According to G0W0@PBE, orthorhombic silicon phosphide [No. 36] (structure relaxed with r2SCAN+rVV10) has a calculated E_gap of 1.94 eV. Experiment gives it a band gap of 1.71 eV.

At the BLYP level, orthorhombic gadolinium orthoferrite shows an ε(0) of 76.9.